First-principles data

NiAs-type rhodium monotelluride, compare: structure; DFT (PBE); DFT-PBE atomic volume 20.35 Å3/atom; formation energy (DFT-PBE) -0.295 eV atom⁻¹; vs expt.: volume = 19.51 Å³/atom (diffraction)
rocksalt scandium(III) nitride; HSE06 hybrid DFT; total magnetic moment per atom 0.00 μB/atom
AsRuTa (F-43m, no. 216); DFT (PBEsol); calculated Eg 0.55 eV
Bi2InNaO6 (P2_1, no. 4); r2SCAN meta-GGA; crystallographic density Dx 7.98 g/cm³; energy relative to competing phases 30 meV/atom; E_coh 3.91 eV atom⁻¹
BaPdPbBi (Cmcm); r²SCAN+rVV10; crystallographic density Dx 9.06 g/cm³; energy relative to competing phases 12 meV/atom; E_coh 3.78 eV atom⁻¹; electronic DOS g(EF) 0.45 per eV per atom
AgZnPS4 (I-4); DFT (PBE); CBM effective mass 0.35 m_0
Cl2RbTl (Amm2, no. 38); r2SCAN meta-GGA; crystallographic density Dx 4.67 g/cm³; E_coh 3.05 eV atom⁻¹
In2Pd3Ti (P-3m1, no. 164); r2SCAN meta-GGA; fraction of incident solar radiation absorbed by a flat surface 43 %; Q_LSP (−ε′/ε″) at 633 nm 0.37; optical reflectance for 633 nm light 65 %; luminous transmittance in daylight (10 nm film) 27 %; reflectance contrast between polarisations at 633 nm 7 points; ωp,mid/ωp,max (principal values) 0.77